Simulation summary

Q: What does hybrid DFT (HSE06) give for zinc-blende boron monophosphide (F4̄3m) (-2% uniaxial deformation along [111])?
A: The computed min. direct gap is 4.147 eV.
Experimentally, BP (F-43m) has a smallest direct gap of 4.25 eV (film, photo- and electroreflectance).